Computed values

When Ca3WO6 [R-3] is calculated with r2SCAN, the surface energy weighted by Wulff facet area fractions is 1.06 J m-2, the area fraction of the dominant facet family in the Wulff shape is 40 %, the flatness of the crystal's equilibrium form is 1, the Wulff shape elongation is 1, the sphericity of the Wulff shape is 0.95 and the energy of formation of a 5 nm nanocrystal is -2.951 eV atom⁻¹. We ran HSE06 on cubic Cr₂TiO₈ [No. 198] and found that its calculated electronic band gap is 3.2 eV. When tetragonal TiPt₅Si [No. 123] is calculated with PBEsol, the atomic volume is 15 Å^3/atom. We ran r2SCAN on monoclinic MnAl [No. 12] and found that its net magnetic moment μ is 0.0 μB/atom. When B8 MgTe is calculated with SCAN, the formation energy per atom is -0.9 eV atom⁻¹. In experiments on MgTe (P63mc), the formation enthalpy is -1.08 eV/atom (powder, tabulated experimental enthalpy). We ran G0W0@r2SCAN, with the vacuum from r2SCAN on the (101̄0) facet of hexagonal TlF₂ [No. 186] (remark: about 0.7 eV less on a face of like energy; the crystal distorts in a learned potential) and found that its IP (G0W0) is 8.35 eV and its G0W0 electron affinity is 4.69 eV. When the (11-1) surface of Mg4W3TeO16 [P2] is calculated with r2SCAN, the surface energy per unit area is 1.0 J m-2. When the (0001) surface of YThCu6Be4 [P6/mmm] is calculated with r2SCAN, the surface energy per unit area is 1.7 J m-2. When Mg5InTe6 [R-3m] is calculated with r2SCAN, the shear elastic modulus is 23 GPa and the elastic modulus (E) is 61 GPa. When rhombohedral CsYSc₂Te₄ [No. 160] is calculated with r2SCAN, the atomic volume is 32 Å^3/atom. When orthorhombic Mn₁₅O₁₆ [No. 71] is calculated with r2SCAN+U, the shear elastic modulus is 64 GPa and the elastic modulus (E) is 168 GPa. We ran r2SCAN on the (100) surface of PbLa2S4 [I-42d] (another cut) (remark: may be polar) and found that its surface energy per unit area is 0.7 J m-2. We ran PBEsol on W3MoC4 [P-6m2] and found that its shear elastic modulus is 283 GPa and its elastic modulus (E) is 687 GPa. When the (130) facet of monoclinic TiNbGaGe₃ [No. 5] (slab: large) is calculated with the study of adsorption in BEEF-vdW (on RPBE's structures), the BEEF-vdW ensemble uncertainty in the H adsorption energy is 0.06 eV, the BEEF-vdW ensemble uncertainty in the N adsorption energy is 0.19 eV and the σ_BEEF-vdW(ΔE_ads(H) − ΔE_ads(N)) is 0.19 eV. We ran HSE06 on monoclinic Cs₂NiSiTe₄ [No. 15] and found that its calculated E_g (direct) is 1.98 eV and its bandgap calculated with spin–orbit coupling (SOC) is 1.79 eV. We ran HSE06 on hexagonal Al₂(CO₃)₃ [No. 176] and found that its calculated E_g (direct) is 7.30 eV. When the (112̄0) facet of hexagonal Hf₂V₃Re [No. 194] is calculated with r2SCAN, the WF is 3.6 eV. When Rb4InHf2ZrSbO12 [P3m1] is calculated with r2SCAN, the net magnetic moment μ is 0.0 μB/atom. We ran r2SCAN+rVV10 on tetragonal OsInGa₂ [No. 102] and found that its mass per unit volume is 9.49 g cm⁻³ and its E_coh is 4.48 eV atom⁻¹. When hexagonal KB₂C₄N₂ [No. 187] is calculated with r2SCAN, the formation energy per atom is -0.6 eV atom⁻¹. When triclinic Au₈WTcSb₆F₄₈ [No. 2] is calculated with r2SCAN+rVV10, the formation energy per atom is -2.0 eV atom⁻¹. When MnFeVSb2(PO4)6 [R3] is calculated with r2SCAN+U, the shear elastic modulus is 45 GPa and the elastic modulus (E) is 112 GPa. When tetragonal Mn₄Fe₃CuAs₄ [No. 129] is calculated with r2SCAN, the atomic volume is 15 Å^3/atom. We ran r2SCAN on tetragonal PdPtIn₂ [No. 123] and found that its shear elastic modulus is 28 GPa and its elastic modulus (E) is 80 GPa.